| Formula | Symmetry | System | Theory | Remark | Result | observed |
|---|---|---|---|---|---|---|
| NiCoHf | No. 74 | (1,1) superlattice | GGA-PBEsol | - | DOS near EF (about ±0.4 eV) 1.091 states/eV per atom; spin polarisation near the Fermi level -15.70 %; highest spin magnetic moment among all atomic sites 0.323 μB | - |
| Pb2CSi | No. 115 | - | GGA-PBEsol | - | DOS near EF (about ±0.4 eV) 0.270 states/eV per atom | - |
| ordered Cd0.5Zn0.5S | No. 115 | - | GGA-PBEsol | - | atomic volume 22.1 A^3/atom | - |
| ordered PbTe0.25S0.25Se0.5 | No. 11 | (2,2) superlattice | revPBE | doubtful: it includes the strain energy of another functional's geometry | heat of formation -0.51 eV/atom | - |
| 3R-molybdenum(IV) sulfide | - | - | GFN1-xTB (tight binding) | doubtful: it relaxed to a cell whose proportions differ from the given one's by over 8% | atomic volume 17.8 A^3/atom | volume = 17.68 Å³/atom (diffraction) |
| ordered In0.75Al0.25As | No. 8 | - | GGA-PBEsol | - | atomic volume 26.8 A^3/atom | - |
| ordered Ba0.5Sr0.5PtAs0.5P0.5 | No. 156 | (1,1) superlattice | GGA-PBEsol | - | density ρ 8.491 g cm⁻³; average nearest-neighbor distance ⟨dNN⟩ 2.713 Å; lattice parameter a 4.190 Å; length of lattice vector c 9.273 Å; mean nearest-neighbour (NN) distance of arsenic for a coordination number of 3 2.420 Å; mean nearest-neighbour (NN) distance of phosphorus for a coordination number of 3 2.419 Å | - |
| 4H-zinc(II) sulfide | - | - | AM05 | - | electron effective mass m* 0.18 m₀ | ZnS (hexagonal (C6v)): electron mass = 0.28 m_e (single crystal) |
| BiSbSeTe2 | - | freestanding sheet, two monolayers in the same orientation, tellurium above selenium | HSE | - | calculated bandgap energy 0.69 eV | - |
| ordered In0.5Ga0.5Se0.5Te0.5 | - | freestanding sheet, bilayer, 180° twist, Se on top of Te | rev-vdW-DF2 | doubtful: the differences between the cells may be largely numerical noise or rounding | adhesion energy between the two layers 0.150 J/m^2 | - |
| PtNiGeSi | Pm | - | GGA-PBEsol | - | lattice parameter a 5.422 Å; cell parameter along the b axis 3.492 Å; length of lattice vector c 5.917 Å; density ρ 10.51 g cm⁻³; average nearest-neighbor distance ⟨dNN⟩ 2.354 Å; angle β between the conventional lattice vectors a and c 90.14 ° | - |
| AlSbO3 | No. 221 | - | GGA-PBEsol | - | electron effective mass m* 0.15 m₀ | - |
| ordered W0.5Mo0.5SeS | No. 156 | (2,2) superlattice | GW (G0W0@PBEsol) | - | calculated bandgap energy 1.08 eV | W0.5Mo0.5SeS (alloy, P63/mmc): optical gap = 1.74 eV (nanostructure, UV-Vis absorbance) |
| Cu2MnSnSe2S2 | Fmm2 | 1 + 1 superlattice | GGA-PBE | - | density ρ 4.851 g cm⁻³; average nearest-neighbor distance ⟨dNN⟩ 2.381 Å; lattice parameter a 7.982 Å; cell parameter along the b axis 7.997 Å; length of lattice vector c 11.21 Å; mean nearest-neighbour (NN) distance of sulfur for a coordination number of 4 2.380 Å | - |
| WMoTa2CN | No. 6 | (1,1) superlattice | PET-MAD-S 1.6 (machine-learned potential) | - | heat of formation -0.51 eV/atom | - |
| CsNaTe | P4/nmm | - | GGA-PBE | - | lattice parameter a 5.352 Å; length of lattice vector c 8.679 Å; density ρ 3.787 g cm⁻³; average nearest-neighbor distance ⟨dNN⟩ 3.450 Å; mean nearest-neighbour (NN) distance of tellurium for a coordination number of 4 3.196 Å | - |